r²SCAN+rVV10 run on cubic La4Re6O19 in I23, cubic finished: volume = 12.6 Å³/atom
DFT (r2SCAN) run on NbB3O7 in Cmm2 finished: volume = 8.9 Å³/atom
DFT (r2SCAN) run on orthorhombic La3MnSi5 in Imma, orthorhombic finished: volume = 22.0 Å³/atom
DFT (r2SCAN) run on Rb2ZrTe3 in P21/c finished: volume = 39.9 Å³/atom
r²SCAN+rVV10 run on hexagonal Ta3MoS8 in P63/mmc, hexagonal finished: volume = 19.1 Å³/atom
hybrid DFT (HSE06) run on Sc16PoTe8S15 in Cmm2 finished: volume = 25.4 Å³/atom
r²SCAN+rVV10 run on rhombohedral KAuF6 in R-3, rhombohedral finished: volume = 13.9 Å³/atom; vs experiment: KAuF6 (R-3m): volume = 14.83 Å³/atom (diffraction)
DFT (r2SCAN) run on Sb2SiO5 in Cmc21 finished: volume = 13.7 Å³/atom
DFT (r2SCAN) run on Zr2Pd2CuAu3 in P21/m finished: volume = 16.9 Å³/atom
DFT (r2SCAN) run on cubic ScNi5 in F-43m, cubic finished: volume = 12.2 Å³/atom; vs experiment: ScNi5 (P6/mmm): volume = 12.34 Å³/atom (diffraction)
DFT (r2SCAN) run on hexagonal Li5AlF8 in P63mc, hexagonal finished: volume = 9.3 Å³/atom
hybrid DFT (HSE06) run on β-SnB4O7 finished: volume = 8.5 Å³/atom
r²SCAN+U+rVV10 run on tetragonal CuReO4 in I41/a, tetragonal finished: volume = 12.9 Å³/atom
DFT (r2SCAN) run on TaGa2 in Cmcm finished: volume = 16.0 Å³/atom
DFT (r2SCAN) run on Sr13Nd3Al8Ta8O48 in I-4 finished: volume = 11.8 Å³/atom
DFT (r2SCAN) run on tetragonal Pd4Ag3Hg in P4/mmm, tetragonal finished: volume = 16.4 Å³/atom
DFT (r2SCAN) run on TiBBi in Cmcm finished: volume = 18.1 Å³/atom
DFT (r2SCAN) run on cubic Bi3Rh3O11 in Pn-3, cubic finished: volume = 11.9 Å³/atom
r²SCAN+rVV10 run on trigonal Ga11AlO18 in P3, trigonal finished: volume = 9.5 Å³/atom
r²SCAN+rVV10 run on rhombohedral HgSn6As18 in R-3m, rhombohedral finished: volume = 25.4 Å³/atom
DFT (r2SCAN) run on Ho3ScS6 in Ia-3 finished: volume = 24.1 Å³/atom
DFT (r2SCAN) run on Sc12Co6In in Im-3 finished: volume = 19.1 Å³/atom
hybrid DFT (HSE06) run on Zr2N2Se in Immm finished: volume = 17.8 Å³/atom
DFT (r2SCAN) run on cubic MgPt in Pm-3m, cubic finished: volume = 15.4 Å³/atom